Calculated properties

* AlNi [No. 123], on the lattice of AlCu: PBEsol DOS within ~0.2 eV of EF 0.502 states/eV per atom, average vF 6.309 10⁵ m/s, G_Hill 53.37 GPa, Young's modulus E in the Hill approximation 137.5 GPa, C11 177.1 GPa, C12 69.42 GPa [measured: unstrained AlNi (Pm-3m): shear modulus 71.5 GPa (polycrystal, 295 K); unstrained AlNi (B2, Pm-3m): Young's modulus 206 GPa]
* Ge2SSe [No. 38]: rev-vdW-DF2 atomic volume 22 A^3/atom
* HfTiPt2S8 [No. 12]: r²SCAN directionally averaged hole effective mass (harmonic mean) 0.567 m₀
* LaYSc2O6 [No. 187], +2% uniaxial strain along [1-100]: PBE E_strain 2.532 meV atom⁻¹, tension-positive uniaxial stress 2.919 GPa
* W4S5Se3 [No. 156], -1.5% biaxial strain in the (0001) plane, other dimensions held: GFN1-xTB (tight binding) calculated energy band gap 1.2 eV
* ZrTiN2 [P4/mmm], +1% uniaxial strain along [001]: PBE atomic volume 11 A^3/atom
* Sr3NiTa2O9 [No. 164]: PBE+U net spin moment 0.1 μ_B/atom
* KCaZrBiO6 [No. 216], on the lattice of KCaZrNbO6: RPBE average electron effective mass 0.36 m₀
* Pb6SSe2Te3 [No. 5]: PET-OMAD-S (machine-learned potential) incompressibility 45 GPa
* Lu3Co6Ge2 [No. 229]: PBE formation enthalpy -0.4 eV atom⁻¹
* Ta3V3B8 [No. 8], -2.4% biaxial strain in the (001) plane: r²SCAN DOS within ~0.4 eV of EF 0.326 states/eV per atom, E_strain 23.44 meV atom⁻¹, direction-averaged in-plane stress σip (positive for tension) -16.88 GPa
* YSc4N5 [No. 87]: r²SCAN lattice constant a 7.258 angstrom, lattice parameter c 4.609 angstrom, crystal density 4.634 g/cm^3, average nearest-neighbour interatomic distance 2.230 angstrom